Simulation summary

Formula  Space group  Method  Volume [Å³ per atom]  observed
tetragonal F2Zn  -  r²SCAN  11.5  volume 11.55 Å³/atom (diffraction)
Cu2O24P6TeV3  #1  r2SCAN+U  12.0  -
F8InMg2Na  #65  r²SCAN  12.4  -
HgAl2Br8  C2/m  r2SCAN+rVV10  31.7  -
4H-Ge  #194  r²SCAN  22.8  Ge (Fd-3m): volume 22.64 Å³/atom (298 K, diffraction)
NiPZr2  #38  r²SCAN  16.7  -
Ba3Ac2UAs6  C2/m  r2SCAN+rVV10  32.6  -
Cu2Hf3Zn7  #166  r²SCAN  15.2  -
GdITe  #59  r2SCAN+rVV10  38.9  -
Cd3F12Rb4Sr  #229  r²SCAN  18.1  -
C5H7NO5S  #14  r2SCAN+rVV10  9.2  volume 10.17 Å³/atom (100 K, diffraction)
Ba3Fe2O9Ru  #164  r2SCAN+U  13.0  -
Cl3INp  #11  r2SCAN+rVV10  33.3  -
C8H10N2O2  P21  r2SCAN+rVV10  8.8  volume 9.21 Å³/atom (100 K, diffraction)
F6NaTlW  #163  r2SCAN+U  18.6  -
Ba4SeS3  P2/m  r2SCAN+rVV10  33.0  -
beta-AgCuO4P  -  r2SCAN+U  12.1  volume 12.03 Å³/atom (diffraction)
Sc4MnRu5  P4/mmm  r²SCAN  15.7  -
AgIr2Mg3  #123  r²SCAN  15.7  -
Mg2CrPd9  P4/mmm  r²SCAN  15.0  -
Mo3NiB3  Cmcm  r²SCAN  10.2  -
As2Bi3Sc6Te  #12  r²SCAN  24.5  -
AuGa2Rh4Zn  #123  r²SCAN  14.1  -
CeCl5K  #15  r2SCAN+rVV10  30.4  -
CaO3Ti  #14  r²SCAN  12.9  CaO3Ti (Pnma): volume 11.18 Å³/atom (diffraction)
Cr2PdV3  #123  r²SCAN  13.4  -
Sc4GaO  Cmcm  r²SCAN  17.6  -
Cl6LiPuSc  #163  r2SCAN+U  25.4  -
LaMoN3  #40  r²SCAN  16.3  -
Br3Hg3Sb2Tl  #57  r2SCAN+rVV10  31.9  volume 31.47 Å³/atom (diffraction)
In9SnY2  #123  r²SCAN  25.3  -
ordered DySI0.5Cl0.5  #25  r2SCAN+rVV10  29.8  -